Simulation summary

formula & symmetry & system & method & remark & result & observed \\
\hline
Sc₄Pb₂N₃ & P3̄m1, no. 164 & - & r²SCAN & - & density 7.04 g/cm3; ΔE vs. competing phases 87 meV per atom; cohesion energy 5.49 eV atom⁻¹; DOS at the Fermi level 0.44 per eV per atom & - \\
Zr₃HfLiNaN₆ & P3₁12, no. 151 & - & r²SCAN & - & mean atomic volume 12.0 Å^3/atom & - \\
Ca₂Sr₃Ba₃Na₂B₆N₁₂ & R3̄m, no. 166 & (101̄4) facet & r²SCAN & may be polar & surface energy per unit area 1.02 J m⁻² & - \\
(H3O)PbFe5(HSO4)6(SO4)6 & P1 & pH: 7 & a Pourbaix diagram (r2SCAN+U+rVV10, with tabulated energies of ions and oxides) & - & thermodynamic driving force for aqueous decomposition at pH 7 and a potential of 1.23 V 0.20 eV atom⁻¹; proportion of atoms other than O and H forming aqueous or gaseous species at 1.23 V and pH 7 67 %; volume of oxygen-bearing solid decomposition products relative to the original volume at 1.23 V and pH 7 0.2 & - \\
RbCs₆SiAs₇S₁₅ & P1, no. 1 & - & r²SCAN & - & bulk elastic modulus 10 GPa & - \\
WCs₆O₄TeF₂ & F4̄3m, no. 216 & - & r2SCAN+rVV10 & - & total magnetic moment per atom 0.00 μB per atom & - \\
La5Al3Ti3O18 & P3 & - & HSE & - & mean atomic volume 11.6 Å^3/atom & - \\
CaScInTeSe6 & C2 & - & r²SCAN & - & total magnetic moment per atom 0.00 μB per atom & - \\
W3Re & Cmmm & (001) surface & r²SCAN & on the W side of (001), next to W & energy barrier for H₂O dissociation from the molecularly adsorbed state (r²SCAN) 0.50 eV; DFT-r2SCAN transition-state energy for bond cleavage in H₂O -0.12 eV; final-state energy for H₂O dissociation onto adjacent sites (r2SCAN) -1.93 eV & - \\
Ti₃NiMgO₈ & R3̄m, no. 166 & - & r2SCAN+U & - & bulk elastic modulus 113 GPa & - \\
PdSi9 & R-3m & no spin & r²SCAN & - & mean atomic volume 19.3 Å^3/atom & - \\
corundum-type Ti2O3 & R-3c & - & GGA-PBEsol & - & formation energy -3.00 eV atom⁻¹ & formation enthalpy -3.1526 eV/atom (β, 298 K) \\
niobium indium carbide (Nb₂InC) & R3̄m, no. 166 & - & GGA-PBEsol & - & formation energy -0.45 eV atom⁻¹ & - \\
CdCu₂SiSe₂S₂ & C2, no. 5 & - & r²SCAN & - & density 4.93 g/cm3; ΔE vs. competing phases 12 meV per atom; cohesion energy 3.61 eV atom⁻¹ & - \\
Pt₅Li₃ & P6̄m2, no. 187 & - & r2SCAN+rVV10 & - & total magnetic moment per atom 0.00 μB per atom & - \\
Ta₂ScC₃ & R3m, no. 160 & - & r²SCAN & - & bulk elastic modulus 261 GPa & - \\